* ZrTe5 (Cmcm): r2SCAN+rVV10 heat of formation -0.57 eV per atom
* Mg2Cd3Se5 (I-4m2): mBEEF average volume per atom 28.0 Å^3/atom
* CuInSe2 (R-3m): hybrid DFT (HSE06) average volume per atom 20.4 Å^3/atom [measured: CuInSe2 (I-42d): volume 24.24 Å³/atom (diffraction)]
* MgB2GeO6 (R-3): DFT (PBEsol) static dielectric constant κ 8.7